First-principles data

formula	space group	system	functional	remark	result	expt.
tetragonal ordered Mg0.25Zn0.75O	P-4m2	+4.5% uniaxial strain along [110]	rigid-ion Morse (force field)	-	lowest q = 0 optical phonon frequency ν_opt (minus sign if imaginary) 114.0 cm-1	-
cubic FeMo7	Im-3m	-	SevenNet-0 (machine-learned potential)	-	Voigt–Reuss–Hill shear modulus 16.88 GPa; aggregate Young's modulus Y (VRH) 49.52 GPa; c11 308.8 GPa; c12 216.5 GPa; c44 7.26 GPa; Poisson's ratio (Voigt–Reuss–Hill average) 0.467	-
CrMoN2	P-3m1	-	PET-OMat-S (machine-learned potential)	-	Voigt–Reuss–Hill shear modulus 183.6 GPa; aggregate Young's modulus Y (VRH) 448.8 GPa; c11 409.9 GPa; c12 100.7 GPa; c13 223.3 GPa; c33 653.3 GPa	-
A-La2O3	-	at 9 GPa	PBEsol	without LO-TO splitting	highest phonon wavenumber at q = 0 (without LO–TO splitting) 463 cm-1	La2O3 (P-3m1) at ambient pressure: highest zone-centre phonon 408 cm⁻¹ (single crystal, Raman spectroscopy)
rhombohedral Zr2Nb3C2N3	R3m	at 12 GPa	PBEsol	-	theoretical Eg 0.00 eV	-
orthorhombic ordered PdIn1.5Al0.5	Cmmm	-	PBEsol	-	density 7.951 g/cc; average nearest-neighbour interatomic distance 2.643 Å; a 8.823 Å; length of lattice vector b 12.49 Å; c 4.430 Å; mean distance between the palladium site and the 8 closest atoms 2.708 Å	-
hexagonal YNb	P-6m2	-	PET-OMAD-S (machine-learned potential)	without LO-TO splitting	highest phonon wavenumber at q = 0 (without LO–TO splitting) 157 cm-1	-
AlBNP	P-6m2	-1% biaxial strain in the (0001) plane	LAK	-	theoretical Eg 0.38 eV	-